orthorhombic hafnium germanate (Cmmm, no. 65), +3% equibiaxial strain in (001) by PBE → volume 11.9 Å³/atom; vs measured: unstrained HfGeO4 (I41/a): volume = 10.34 Å³/atom (diffraction)
rhombohedral InSc2YN4 (R3m, no. 160), +0.75% equibiaxial strain in (0001) by PBE → strain normal to the (0001) plane -0.377 %
cubic Zr2SrBaO6 (Fm-3m, no. 225), shear strain of +1.12% between the [110] and [001] directions by PBEsol → mean distance to the nearest neighbour 2.246 Å, shortest distance from O to its first shell of neighbours 2.076 Å, longest distance from O to its first shell of neighbours 2.076 Å
hexagonal tungsten disulphide (P6_3/mmc, no. 194), +1.5% equibiaxial strain in (0001) by PBE+D3(BJ) → energy relative to the unstrained cell 6.976 meV/atom, mean in-plane stress, positive in tension 4.303 GPa